HfTiSi4 (Amm2), +1.2% uniaxial strain along [100] | GGA-PBEsol | volume: 15.0 Å³ per atom
ordered CoGe0.5Si0.5 (P21, #4) | PBE0 (remark: doubtful: the step to a band edge, which was taken from another method's bands, may not hold here) | theoretical smallest direct gap: 0.792 eV
AlYO3 (P3m1, #156), at 6 GPa | vdW-DF-cx | volume: 11.1 Å³ per atom [expt.: AlYO3 (P63/mmc) at ambient pressure: volume = 12.34 Å³/atom (diffraction)]
FeTe (Cmme), -1.2% biaxial strain in the (001) plane | DFT-LDA | net magnetic moment: 0.00 μB per atom
NaCl-type lutetium monosulfide | PET-OMAD-S (machine-learned potential) | volume: 18.8 Å³ per atom [expt.: volume = 18.82 Å³/atom (diffraction)]
BePbF4 (Pnma, #62) | rev-vdW-DF2 | formation energy: -2.92 eV per atom
CuRuMoNi (F-43m) | GGA-PBEsol | volume: 12.8 Å³ per atom
ordered AlAs0.5Sb0.5 (R3m, #160), +1.5% shear strain between [1-100] and [0001] | PBE+D3(BJ) | lowest optical phonon at the zone centre (negative if imaginary): 57.97 cm⁻¹
TaZr2N3 (I4/mmm, #139), +1.5% uniaxial strain along [100] | r2SCAN+rVV10 | density of states within about 0.2 eV of the Fermi level: 0.354 states/eV per atom
TiCr3Se6 (R3, #146) | DFT-LDA | net magnetic moment: 0.21 μB per atom
TaCoAl4 (R-3m, #166) | GGA-PBE (remark: doubtful) | lattice constant c: 26.53 Å
RhCuAl2 (P4mm, #99) | MACE-MPA-0 (machine-learned potential) | volume: 14.0 Å³ per atom
ordered Al0.8Ga0.2N (R3m, #160), -0.8% biaxial strain in the (0001) plane | GGA-PBEsol | volume: 10.5 Å³ per atom
LiCo2F6 (P42nm, #102) | PBE+U | volume: 11.2 Å³ per atom
YScGaN3 (Pm, #6) | r²SCAN | density: 5.624 g/cm³ | mean distance to the nearest neighbour: 2.167 Å | lattice constant a: 5.723 Å | lattice constant b: 3.198 Å | lattice constant c: 7.941 Å | β of the conventional cell: 93.71 °
ordered Cd0.5Hg0.5Se (P3m1, #156), +1% biaxial strain in the (0001) plane | r²SCAN | strain normal to the (0001) plane: -0.887 %